First-principles data

formula	space group	observed	theory	atomic volume [Å³/atom]
KCuNpS3	Cmcm	volume 23.42 Å³/atom (296 K, diffraction)	r2SCAN	23.8
Fe2O4Sr	P21/c, no. 14	volume 14.32 Å³/atom (diffraction)	r2SCAN+U	14.4
Ba7Fe(BO3)6	R-3	-	r2SCAN+U	14.8
NdHO (neodymium oxyhydride)	P4/nmm, no. 129	-	r2SCAN	14.5
AgAlTe2	Pmn21	AgAlTe2 (I-42d): volume 29.31 Å³/atom (diffraction)	r2SCAN+rVV10	30.5
Ba2AlTaO6	Fm-3m	-	r2SCAN	12.7
AlMgNO	Pca21, no. 29	-	r2SCAN	11.1
Bi2(CO3)3	I213	-	r2SCAN	14.9